Calculated properties

Ru2Cu2Zn3Cd (Fmmm) (+1% biaxial strain in the (001) plane) was studied in SevenNet-0 (machine-learned potential), where its lowest q = 0 optical phonon frequency ν_opt (minus sign if imaginary) equals 45.99 cm⁻¹.

rhombohedral CsZn2BO3Cl2 (No. 155) was studied in RS-DDH, where its calculated minimum direct band gap equals 8.087 eV.

Within r²SCAN+D3(BJ), zinc-blende BeS (F-43m) is found to have an average volume per atom of 14 Å³/atom.

Within Stillinger-Weber (force field), monoclinic Cd4Hg2S3TeSe2 (No. 8) is found to have a transverse sound velocity vt of the polycrystalline aggregate of 2.104 km s⁻¹ and a Debye temperature from elastic constants of 232.2 K.

monoclinic In6P4SbAs (No. 8) ((010) plane strained biaxially by +3%, remaining dimensions unchanged) was studied in r²SCAN+SOC (remark: doubtful: the gap is so narrow that the bands may be crossed or inverted), where its calculated minimum direct band gap equals 0.093 eV.

Within CAM-B3LYP+SOC, Al3GaSb2Bi2 (Fmm2) (-2% uniaxial strain along [010]) is found to have an average volume per atom of 30 Å³/atom.

tetragonal FeIr3 (No. 123) (+0.75% biaxial strain parallel to (001)) was studied in DFT (PBEsol), where its net magnetization equals 0.0 μ_B/atom.

trigonal VZr2S3Se3 (No. 156) was studied in rVV10, where its DOS within ~0.2 eV of EF equals 0.335 states/eV per atom, its spin polarization near the Fermi level equals 80.44 % and its maximum site-projected spin moment equals 1.226 μ_B.

monoclinic RbBr2 (No. 12) was studied in TASK, where its calculated bandgap equals 2.5 eV.

Ni2In3 (P-3m1) (-1% biaxial strain in the (11-20) plane) was studied in r2SCAN meta-GGA, where its DOS within ~0.2 eV of EF equals 0.314 states/eV per atom, its energy difference ΔE with respect to the unstrained lattice equals 2.309 meV atom⁻¹ and its half-trace of the in-plane stress tensor (compression negative) equals -2.065 GPa.

Within AM05, tetragonal Sr2NbO4 (No. 139) (at 10 GPa) is found to have a DOS within ~0.2 eV of EF of 0.373 states/eV per atom.

Within GFN1-xTB (tight binding), tetragonal CuAgHgI4 (No. 82) is found to have an electron effective mass m* of 0.30 m₀.

Within rVV10, orthorhombic Si2Te (No. 63) is found to have an average volume per atom of 26 Å³/atom.

Within PET-OMAD-S (machine-learned potential), hexagonal LaCuPb (No. 186) (remark: without LO-TO splitting) is found to have a maximum zone-center phonon frequency (no LO-TO splitting) of 141 cm⁻¹.

Within HSE03, half-Heusler ZrIrSb ((001) plane strained biaxially by -3.6%, remaining dimensions unchanged) is found to have a calculated bandgap of 1.9 eV. As measured, unstrained ZrIrSb (F-43m) has an optical gap of 1.9 eV (diffuse reflectance).

Within r2SCAN meta-GGA, In3Al2AsSb4 (R3m) (+2% biaxial strain in the (10-10) plane, other dimensions held) is found to have a lowest q = 0 optical phonon frequency ν_opt (minus sign if imaginary) of 30.10 cm⁻¹.

Within r2SCAN meta-GGA, SrCa2SnO (P4/mmm) is found to have a ρ_calc of 4.177 g cm⁻³, an avg. NN distance rNN of 2.660 angstrom, a unit-cell edge length a of 4.886 angstrom, a cell length c of 5.038 angstrom and a mean Ca-site bond distance (CN = 2) of 2.443 angstrom.

orthorhombic AgSbSn (No. 38) was studied in DFT-LDA (remark: doubtful: it includes the strain energy of another functional's geometry), where its formation energy equals 0.1 eV per atom.

tetragonal lead monoxide (+1.5% axial strain in the [001] direction) was studied in DFT-LDA, where its energy difference ΔE with respect to the unstrained lattice equals 0.241 meV atom⁻¹ and its uniaxial stress (+ tensile, − compressive) equals 0.267 GPa.

Within HSE06 hybrid DFT, tetragonal TbSH (No. 129) is found to have a net magnetization of 2.0 μ_B/atom.

Within r2SCAN meta-GGA, Ge8SiC (Imm2) is found to have a lowest q = 0 optical phonon frequency ν_opt (minus sign if imaginary) of 66.58 cm⁻¹.

Within r2SCAN meta-GGA, monoclinic Hf3SnS8 (No. 3) is found to have a mean bond length at the Sn site for 6-fold coordination of 2.572 angstrom and a mean bond length at the Hf site for 6-fold coordination of 2.538 angstrom.

La2YSn (P4/mmm) was studied in DFT (PBEsol), where its elastic stiffness constant C13 equals 39.38 GPa, its elastic stiffness constant C33 equals 87.30 GPa, its elastic stiffness constant C44 equals 43.44 GPa, its ħω_p (directional average) equals 3.686 eV, its ħω_p,ab equals 3.680 eV and its Drude plasma energy ħω_p along the c axis equals 3.699 eV.

Within optB88-vdW, tetragonal SrCu2GeP (No. 107) (cell parameters taken from SrPd2GeP) is found to have a DOS within ~0.2 eV of EF of 0.290 states/eV per atom.